{"compound": "SnPb4S3Te2", "space_group": "I4mm", "system": "(010) surface, 12.5 Å thick", "method": "r2SCAN meta-GGA", "calculated E_g [eV]": 0.6}
{"compound": "Hg4Cd4Se4TeS3", "space_group": "Imm2", "method": "MACE-MPA-0+D3(BJ) (machine-learned potential)", "highest phonon frequency at q = 0 for the cell used in the calculation [1/cm]": 251.3, "enthalpy of mixing ΔH_mix from the Pmm2 end members HgCdSeTe and HgCdSeS [meV/atom]": 11.29}
{"compound": "CoAl4", "space_group": "R-3m", "method": "DFT (PBE)", "DOS near E_F (about ±0.2 eV) [states/eV per atom]": 0.515, "spin polarisation of the electronic states near the Fermi level [%]": -16.74, "maximum local spin moment [μB]": 0.625}
{"compound": "Ga2YN3", "space_group": "P3m1", "system": "substitutional Al on the Ga site (Al_Ga) (site 2 of 2), substituted fraction x = 1/8", "method": "r2SCAN meta-GGA", "lattice parameter a [Å]": 3.338, "lattice parameter c [Å]": 8.350, "average bond length at the dopant site (4 nearest neighbors) [Å]": 1.952, "volume change per atom [%]": -0.694}
{"compound": "PbAs2O6", "space_group": "P-31m", "method": "MACE-MPA-0 (machine-learned potential)", "E_form [eV per atom]": -1.4}
{"compound": "Ca2SnGe", "space_group": "Amm2", "system": "In substituting for Sn, 25% In", "method": "r2SCAN meta-GGA", "DOS near E_F (about ±0.4 eV) [states/eV per atom]": 0.329}
{"compound": "Rb5H4Cl", "space_group": "I4/mmm", "system": "(001) surface, 6.2 Å thick", "method": "PET-OMat-S (machine-learned potential)", "specific surface energy [J m-2]": 0.1}
{"compound": "LuYS3", "space_group": "R32", "method": "r2SCAN meta-GGA", "hole effective mass (harmonic mean over directions) [m0]": 0.631}
{"compound": "WMoGe2Si2", "space_group": "Amm2", "system": "neutral W-on-Mo antisite, 36-atom cell, from the pure elements", "method": "r2SCAN meta-GGA", "formation energy [eV]": 0.6}
{"compound": "chromium(III) fluoride (CrF3)", "space_group": "R-3c", "system": "(10-10) surface, 5.7 Å thick", "method": "DFT (PBEsol)", "specific surface energy [J m-2]": 1.1}
{"compound": "Pt4Ni2FeMn", "space_group": "I4/mmm", "method": "r2SCAN meta-GGA", "DOS near E_F (about ±0.4 eV) [states/eV per atom]": 0.552, "spin polarisation of the electronic states near the Fermi level [%]": -30.39, "maximum local spin moment [μB]": 3.923}
{"compound": "HInO2", "space_group": "Pmn21", "method": "DFT (PBEsol)", "atomic volume [Å³ per atom]": 10, "measured": "volume = 9.80 Å³/atom (diffraction)"}
{"compound": "Bi4S3Te3", "system": "isolated sheet", "method": "HSEsol", "calculated largest gap near E_F [eV]": 1.345, "calculated highest occupied to lowest unoccupied eigenvalue gap [eV]": 1.345}
{"compound": "Sc4AlN5", "space_group": "C2/m", "system": "neutral Sc vacancy (site 1 of 2), 30-atom cell", "method": "r2SCAN meta-GGA", "remark": "doubtful: the moment doesn't fit the electron count, so bands are partly filled on this k-mesh", "net magnetic moment of the simulation cell (spin only) [μB]": 1.266, "maximum local spin moment [μB]": 0.196}
{"compound": "cadmium selenide (CdSe)", "space_group": "Fm-3m", "method": "DFT (PBE)", "lattice parameter a [Å]": 5.743, "mass per unit volume [g/cm³]": 6.712, "mean nearest-neighbour distance [Å]": 2.871, "separation of the closest pair of atoms [Å]": 2.871, "measured": "CdSe (P63mc): density = 5.74 g/cm³ (300 K)"}
{"compound": "MoTiTe4", "space_group": "P-6m2", "system": "neutral Ti-site vacancy (V_Ti), calculated in a cell of 24 atoms", "method": "optB88-vdW", "DOS near E_F (about ±0.4 eV) [states/eV per atom]": 0.373}
{"compound": "TaNb2Si9C12", "space_group": "P31m", "method": "GFN1-xTB (tight binding)", "DOS near E_F (about ±0.4 eV) [states/eV per atom]": 0.415, "enthalpy of mixing ΔH_mix from the P3m1 end members TaSi3C4 and NbSi3C4 [meV/atom]": -9.959}
{"compound": "WTaS2Se2", "space_group": "P3m1", "system": "neutral Ta-site vacancy (V_Ta), calculated in a cell of 24 atoms", "method": "r2SCAN+rVV10", "DOS near E_F (about ±0.4 eV) [states/eV per atom]": 0.245}
{"compound": "AgCo", "space_group": "R-3m", "method": "DFT (PBEsol)", "atomic volume [Å³ per atom]": 14}
{"compound": "Ba2S3", "space_group": "I41md", "system": "(110) surface, 4.2 Å thick", "method": "DFT (PBEsol)", "ionization potential [eV]": 4.2}
{"compound": "Ga2InAsSb2", "space_group": "P3m1", "system": "substitutional Se on the Sb site (Se_Sb) (next to 1 Ga and 3 In), substituted fraction x = 1/8", "method": "r2SCAN meta-GGA", "lattice parameter a [Å]": 4.329, "lattice parameter c [Å]": 10.62, "average bond length at the dopant site (4 nearest neighbors) [Å]": 2.708, "volume change per atom [%]": -0.520}
{"compound": "TiSiO4", "space_group": "Cmmm", "system": "(100) surface, 12.6 Å film", "method": "r2SCAN+rVV10", "remark": "doubtful: it includes the strain energy of another functional's geometry", "specific surface energy [J m-2]": 1.1}
{"compound": "TiSc2SiO7", "space_group": "Cm", "method": "HSE03", "remark": "doubtful: it includes the strain energy of another functional's geometry", "enthalpy of mixing ΔH_mix from the C2/m end members Sc2Si2O7 and Sc2Ti2O7 [meV/atom]": 9.930}
{"compound": "CsKH6SnO6", "space_group": "R3", "method": "DFT (PBE)", "ε_s": 8}
{"compound": "Hf2BiLiO6", "space_group": "R3", "method": "SevenNet-l3i5 (machine-learned potential)", "C44 [GPa]": 49.37, "highest phonon frequency at q = 0 for the cell used in the calculation [1/cm]": 737.9, "Voigt-Reuss-Hill Poisson ratio ν_VRH": 0.283, "polycrystalline longitudinal sound velocity [km/s]": 4.543, "speed of sound (shear waves, polycrystal) [km/s]": 2.497, "Debye temperature derived from elastic moduli [K]": 350.4}
{"compound": "A15 V3Ge", "space_group": "Pm-3n", "system": "substitutional As on the Ge site (As_Ge), 25% As doping", "method": "r2SCAN meta-GGA", "remark": "doubtful", "DOS near E_F (about ±0.4 eV) [states/eV per atom]": 0.932}
{"compound": "CuCoHf2Ge2", "space_group": "R3m", "system": "(11-20) surface, 6.2 Å thick", "method": "r2SCAN meta-GGA", "remark": "doubtful: it includes the strain energy of another functional's geometry", "specific surface energy [J m-2]": 2.2}
{"compound": "TiHfSr2O6", "space_group": "I4/m", "method": "DFT (PBE)", "atomic volume [Å³ per atom]": 13}
{"compound": "NbHfC2", "space_group": "P4/mmm", "system": "substitutional Ta on the Hf site (Ta_Hf), substituted fraction x = 1/8", "method": "DFT-LDA", "remark": "doubtful: it includes the strain energy of another functional's geometry", "substitution energy E_sub [eV]": 0.6}
{"compound": "thallium metavanadate (TlVO3)", "space_group": "Pbcm", "system": "(010) surface, 21.9 Å thick", "method": "r2SCANh", "E_vac − E_CBM [eV]": 4.0}
{"compound": "Sn2GeSiO8", "space_group": "Cmm2", "system": "(100) surface, 9.6 Å thick", "method": "DFT (PBE)", "remark": "doubtful: it includes the strain energy of another functional's geometry", "specific surface energy [J m-2]": 1.0}
{"compound": "Al5As4Sb", "space_group": "R3m", "method": "DFT-LDA", "electron band mass [m0]": 0.32}